DFT results

compound & symmetry & system & theory & remark & result & measured \\
\hline
ordered W0.5Mo1.5Ta & #35 & - & SevenNet-l3i5 (machine-learned potential) & - & V/N 16.6 A^3/atom & - \\
rhombohedral BiAlO3 & - & - & LDA & - & formation energy per atom -2.46 eV/atom & - \\
ZrNbRe2 & #123 & +1.12% [100]/[001] shear strain & HSE06 & - & lowest optical-branch frequency at the BZ center (negative for an imaginary mode) 127.7 cm-1 & - \\
Hg2ZnTe3 & #44 & - & Stillinger-Weber (force field) & without LO-TO splitting & top zone-centre optical mode 259 cm-1 & - \\
ordered Sn0.5Ge0.5Se0.5Te0.5 & #11 & ε = +2% along [010], all other strain components zero & rVV10 & - & lowest optical-branch frequency at the BZ center (negative for an imaginary mode) 21.94 cm-1 & - \\
Lu2Rh2Sb & #71 & - & HISS+SOC & - & DOS within ~0.2 eV of EF 0.254 states/eV per atom & - \\
2H-InCuO2 & #194 & - & PBEsol & - & formation energy per atom -1.19 eV/atom & - \\
Ga3AlAs3Sb & R3m & - & GAM & - & stiffness matrix element C44 32.30 GPa; VRH Poisson's ratio 0.214; estimated Vickers hardness (empirical correlation) 5.297 GPa; polycrystalline longitudinal elastic wave velocity vl 4.577 km s⁻¹; speed of sound (shear waves, polycrystal) 2.760 km s⁻¹; θD from elastic constants 305.6 K & - \\
ordered PbS0.4Se0.6 & #139 & -1.5% isotropic strain within the (001) plane & DSH+SOC & doubtful: the gap is so narrow that the bands may be crossed or inverted & theoretical Eg 0.11 eV & - \\
CaTaIr & P4/nmm & - & PET-OMat-S (machine-learned potential) & - & V/N 23.7 A^3/atom & - \\
Cu2CdO4 & #141 & - & r2SCAN & - & V/N 12.2 A^3/atom & - \\
Ba2ScO3F & P4/nmm & - & r²SCAN+D3(BJ) & - & V/N 16.6 A^3/atom & - \\
Ti3RuCd2 & P4/mmm & - & MACE-MPA-0 (machine-learned potential) & doubtful: it relaxed to a cell whose proportions differ from the given one's by over 8% & V/N 17.5 A^3/atom & - \\
SrZn3Al4 & #123 & - & HSEsol & - & V/N 19.1 A^3/atom & - \\
Fr5CuO2Te & #123 & -2% isotropic strain within the (110) plane & HISS & - & V/N 38.7 A^3/atom & - \\
half-Heusler TiIrSb & F-43m & - & PET-OMAD-S (machine-learned potential) & - & polycrystalline longitudinal elastic wave velocity vl 4.762 km s⁻¹; speed of sound (shear waves, polycrystal) 2.072 km s⁻¹; θD from elastic constants 260.7 K & - \\
CdSb2 & #98 & - & PBEsol & - & DOS within ~0.2 eV of EF 0.135 states/eV per atom & - \\
Ba2LaFeO6 & #225 & - & HSE06 & not the ground state & ρ 6.401 g/cc; mean nearest-neighbour distance 2.128 Å; lattice parameter a 8.372 Å; mean distance between the lanthanum site and the 6 closest atoms 2.326 Å & - \\
Cu3AsSe4 & #215 & at 0.5 GPa & LDA & without LO-TO splitting & top zone-centre optical mode 237 cm-1 & - \\
Sc3HfSb2C2 & P3m1 & - & HSE06 & - & theoretical Eg 0.00 eV & - \\
In2AlNSb2 & #156 & at 4 GPa & r2SCAN & - & V/N 24.4 A^3/atom & - \\
ScZr5 & #189 & - & r2SCAN & - & formation energy per atom -0.02 eV/atom & - \\
Mg2Sc2Zr & #139 & - & r2SCAN & - & V/N 23.5 A^3/atom & - \\
Sr2YNbO6 & #12 & - & HSE06 & - & theoretical Eg 4.86 eV & Sr2YNbO6 (P21/c): band gap 3.9 eV (powder, diffuse reflectance) \\